Computed values

Q: What does DFT-r2SCAN give for CdHgSSe (No. 160) (remark: doubtful: it includes the strain energy of another functional's geometry)?
A: The E_form is -0.47 eV per atom.

Q: What does PBE+D3 give for BaCO3 (No. 194) (remark: doubtful: it includes the strain energy of another functional's geometry)?
A: The E_form is -2.24 eV per atom.
Measurements on BaCO3 (witherite, Pnma) find a formation enthalpy of -1216.3 kJ/mol, or -2.5212 eV/atom (298 K).

Q: What does PBEsol+D3(BJ) give for Cd3Pb3Se2Te4 (No. 156) (remark: doubtful: it includes the strain energy of another functional's geometry)?
A: The E_form is -0.12 eV per atom.

Task: estimate the DFT (LDA) result for MgZnO2 (No. 166).
Answer: E_form -2.20 eV per atom

Q: What does r²SCAN+rVV10 give for InS (No. 187)?
A: The E_form is -0.75 eV per atom.
As measured, InS (Pnnm) has a formation enthalpy of -0.7 eV/atom (298 K, thermochemical tables).

Task: estimate the PET-OMat-S (machine-learned potential) result for Fe2CoNi (No. 44).
Answer: E_form 0.04 eV per atom

Q: What does DFT-PBE give for cubic perovskite CaSnO3 (No. 221)?
A: The E_form is -2.04 eV per atom.

Q: What does MACE-MPA-0 (machine-learned potential) give for Ca2HfSnO6 (No. 87)?
A: The E_form is -2.93 eV per atom.

Task: estimate the DFT-PBE result for Co3Ni5Si3Ge (No. 6) (remark: doubtful: it includes the strain energy of another functional's geometry).
Answer: E_form -0.40 eV per atom

Q: What does PET-OMat-S (machine-learned potential) give for Fe3CoPdNi (No. 99)?
A: The E_form is 0.02 eV per atom.

Task: estimate the SCAN result for Hf2Sn2PtS10 (No. 156) (remark: doubtful: it includes the strain energy of another functional's geometry).
Answer: E_form -1.02 eV per atom

Q: What does revTPSS give for Li2Cr3TeO8 (No. 166) (remark: doubtful: it includes the strain energy of another functional's geometry)?
A: The E_form is -1.81 eV per atom.

Task: estimate the rSCAN result for W3Mo5 (No. 35) (remark: doubtful: it includes the strain energy of another functional's geometry).
Answer: E_form 0.01 eV per atom

Q: What does DFT-PBEsol give for Hf2ZrC3 (No. 164)?
A: The E_form is -1.00 eV per atom.

Task: estimate the PET-OMat-S (machine-learned potential) result for CuAlCl4 (No. 112).
Answer: E_form -1.36 eV per atom

Task: estimate the DFT-PBEsol result for monoclinic Ga2O3.
Answer: E_form -1.97 eV per atom
In experiments on it, the formation enthalpy is -1089.1 kJ/mol (β, monoclinic).

Task: estimate the PBE+D3(BJ) result for InGa3S4 (No. 156).
Answer: E_form -0.68 eV per atom

Q: What does rev-vdW-DF2 give for B3N2As (No. 44)?
A: The E_form is -0.33 eV per atom.

Task: estimate the DFT-PBE result for HfTi3Si3Ge (Pm).
Answer: E_form -0.72 eV per atom

Q: What does DFT-PBEsol give for Cu4BiAs (P4mm)?
A: The E_form is 0.09 eV per atom.

Task: estimate the RPBE result for Pb2BiNbO6 (No. 123) (remark: doubtful: it includes the strain energy of another functional's geometry).
Answer: E_form -1.39 eV per atom

Task: estimate the DFT-PBE result for Cd2AsI (R-3m).
Answer: E_form -0.26 eV per atom

Q: What does r²SCAN+rVV10 give for ZnCd3Te4 (P-43m)?
A: The E_form is -0.51 eV per atom.

Task: estimate the MACE-MPA-0 (machine-learned potential) result for Li4H3O3Cl (P21/m).
Answer: E_form -1.74 eV per atom

Q: What does SevenNet-l3i5 (machine-learned potential) give for PbGe2SiO8 (P2)?
A: The E_form is -1.56 eV per atom.

Q: What does PET-OMat-S+D3(BJ) (machine-learned potential) give for CaCl2-type CaBr2?
A: The E_form is -2.33 eV per atom.
As measured, it has a formation enthalpy of -161.3 kcal/mol.

Task: estimate the DFT-PBE result for ZrTiVSi3 (Amm2) (remark: doubtful: it includes the strain energy of another functional's geometry).
Answer: E_form -0.55 eV per atom

Q: What does PBE+U give for GdOs4Sn6 (No. 121)?
A: The E_form is -0.06 eV per atom.

Q: What does RPBE give for Sc3GaO6 (R3) (remark: doubtful: it includes the strain energy of another functional's geometry)?
A: The E_form is -2.95 eV per atom.

Q: What does DFT-PBEsol give for CuIn2 (No. 164)?
A: The E_form is 0.10 eV per atom.

Task: estimate the DFT-r2SCAN result for Ba2TiSnO6 (No. 123) (remark: doubtful: it includes the strain energy of another functional's geometry).
Answer: E_form -2.94 eV per atom

Task: estimate the DFT-PBE result for InGa3As4 (Amm2).
Answer: E_form -0.30 eV per atom